With r2SCAN+rVV10, we obtain for Cs3Au3P2 (R-3m) a formation energy from the elements of -0.6 eV per atom.
With r²SCAN, we obtain for Be4BAs (I41/amd) a formation energy from the elements of 0.0 eV per atom.
Calculations on Cs2MoO4 (C2/m) with GGA-PBE yield a formation energy from the elements of -2.1 eV per atom. As measured, Cs2MoO4 (Pnma) has a formation enthalpy of -1514.6 kJ/mol.
Calculations on Cd3AsI3 (Cmc21) with GGA-PBE yield a formation energy from the elements of -0.5 eV per atom.
With r²SCAN, we obtain for ReFe3Si2 (P-3m1) a formation energy from the elements of -0.2 eV per atom.
With r²SCAN, we obtain for LuReB4 (Cmmm) a formation energy from the elements of -0.6 eV per atom.
With GGA-PBE, we obtain for L12 FePd3 a formation energy from the elements of -0.1 eV per atom. In the lab, it shows a formation enthalpy of -63.99 kJ/mol (high-temperature direct synthesis calorimetry).
With r2SCAN+U, we obtain for Na2NiIO6 (C2) a formation energy from the elements of -1.1 eV per atom.
With r2SCAN+rVV10, we obtain for Th3Si4I2 (P-3m1) a formation energy from the elements of -0.9 eV per atom.
With r2SCAN+rVV10, we obtain for BeIn2At4 (Fd-3m) a formation energy from the elements of -0.3 eV per atom.
With r2SCAN+U, we obtain for MnV5O6 (Pmmm) a formation energy from the elements of -2.1 eV per atom.
With r²SCAN, we obtain for Fe2IrTcO8 (P2) a formation energy from the elements of -1.4 eV per atom.
With r2SCAN+U, we obtain for FeNbBr6 (P-1) a formation energy from the elements of -0.9 eV per atom.
With r2SCAN+U, we obtain for TiOCl (Pmmn) a formation energy from the elements of -2.7 eV per atom. Measurements on it find a formation enthalpy of -761.5 kJ/mol (FeOCl type, 298 K).
Calculations on Ti5Al2B4 (Immm) with r²SCAN yield a formation energy from the elements of -0.8 eV per atom.
With HSE, we obtain for HgZn2F6 (C2/m) a formation energy from the elements of -2.1 eV per atom.
With r²SCAN, we obtain for Zn2Mn2TeO8 (C2/m) a formation energy from the elements of -1.6 eV per atom.
Calculations on Cs2NiO3 (Immm) with r²SCAN yield a formation energy from the elements of -1.1 eV per atom.
Calculations on K2MgSiS4 (C2) with HSEsol yield a formation energy from the elements of -1.3 eV per atom.
With r²SCAN, we obtain for Rb2MgVCl6 (Pmma) a formation energy from the elements of -2.1 eV per atom.
With r²SCAN, we obtain for Lu2Au2In (P42/mnm) a formation energy from the elements of -0.9 eV per atom.
With r²SCAN, we obtain for Ca2NiIrI (P-6m2) a formation energy from the elements of -0.8 eV per atom.
Calculations on Sr2CoO3F (Cmmm) with r²SCAN yield a formation energy from the elements of -2.7 eV per atom.
Calculations on Rb2US4 (I4/mmm) with r2SCAN+rVV10 yield a formation energy from the elements of -1.5 eV per atom.